Computed values

With DFT (PBEsol), we obtain for LaGeB in I41md an E_form of -0.42 eV per atom. With hybrid DFT (HSE06), we obtain for TaNbO2I4 in Cm, monoclinic a calculated energy gap of 1.61 eV. With DFT (r2SCAN), we obtain for BaZn2P2 in P-3m1 a ρ of 4.96 g cm⁻³, a formation energy with respect to competing phases of 43 meV/atom and an E_coh per atom of 3.15 eV per atom. With r2SCAN, from the optical spectrum, we obtain for 1T-TaS2 (wavelength: 1550, thickness: 10) a Drude plasma frequency of 4.74 eV. In the lab, TaS2 (P63/mmc) shows a plasma energy of 2.98 eV (single crystal, in the basal plane, in-plane reflectivity). With r2SCAN+rVV10, we obtain for Mg5SiSb2 in R-3m, rhombohedral an electron band mass of 0.23 m0. With DFT (r2SCAN), we obtain for Cs2K8U5O20 in I4/mmm, tetragonal an ε_inf of 3.65. Calculations on KAlH2F2 in P4/mbm, tetragonal with r2SCAN+rVV10 yield a ρ of 2.39 g cm⁻³, a formation energy with respect to competing phases of 44 meV/atom and an E_coh per atom of 3.79 eV per atom. With DD-r2SCANH with spin-orbit coupling, we obtain for Sr2GaNbO6 in I4/m, tetragonal an excess of the smallest direct bandgap over the fundamental bandgap at the DD-r2SCANH level of 0.00 eV.